First-principles data

With DFT-PBEsol, we obtain for Pb2ZrTiO6 (space group P4mm) ((110) biaxial strain, ε = -3.6%) a cell volume per atom of 13 Å³ per atom.
With rev-vdW-DF2, we obtain for NbWTe4 (space group P-6m2) a cell volume per atom of 26 Å³ per atom.
With SevenNet-0+D3(BJ) (machine-learned potential), we obtain for Zn2GeO4 (space group I-42d) a cell volume per atom of 12 Å³ per atom. When Zn2GeO4 (R-3) is measured, the volume is 13.41 Å³/atom (diffraction).
Calculations on SnSSe (space group P3m1) ((0001) biaxial strain, ε = -1.2%) with r2SCAN+D3(BJ) yield a cell volume per atom of 24 Å³ per atom.
Calculations on K2CO3 (space group P63/mmc) (-3% uniaxial strain along [0001]) with SevenNet-0+D3(BJ) (machine-learned potential) yield a cell volume per atom of 16 Å³ per atom. Measurements on unstrained K2CO3 (P21/c) find a volume of 15.66 Å³/atom (diffraction).
With MACE-MPA-0 (machine-learned potential), we obtain for Re3Mn3In2C2 (space group P-4m2) (remark: not the ground state) a cell volume per atom of 13 Å³ per atom.
Calculations on Ge2Ga2O5 (space group P-3m1) with DFT (LDA) yield a cell volume per atom of 11 Å³ per atom.
Calculations on Ta6BSi2 (space group P-62m) with SevenNet-l3i5 (machine-learned potential) yield a cell volume per atom of 16 Å³ per atom.
Calculations on Si2CGe (space group Cm) (uniaxial strain ∥ [100]: +1%) with DFT-r2SCAN yield a cell volume per atom of 15 Å³ per atom.
Calculations on Sc3InN4 (space group P4/mmm) (uniaxial strain ∥ [100]: +1%) with DFT-PBEsol yield a cell volume per atom of 12 Å³ per atom.
Calculations on ScZn2S3F (space group P-6m2) with PET-MAD-S 1.6 (machine-learned potential) yield a cell volume per atom of 16 Å³ per atom.
With DFT-PBEsol, we obtain for Sn3SeTe2 (space group C2/m) (-1.6% uniaxial strain along [010]) a cell volume per atom of 29 Å³ per atom.
With DFT-PBEsol, we obtain for In4TeSe2S (space group Fmm2) (-3% biaxial strain in the (001) plane) a cell volume per atom of 26 Å³ per atom.
Calculations on SrCaTi2O6 (space group Fm-3m) with DFT-PBE yield a cell volume per atom of 12 Å³ per atom.
Calculations on Mg3Sb2 (space group Pn-3m) with PW91 yield a cell volume per atom of 30 Å³ per atom. As measured, Mg3Sb2 (P-3m1) has a volume of 26.18 Å³/atom (diffraction).
With MACE-MPA-0 (machine-learned potential), we obtain for hcp Au a cell volume per atom of 18 Å³ per atom. In experiments on Au (P63/mmc), the volume is 17.77 Å³/atom (diffraction).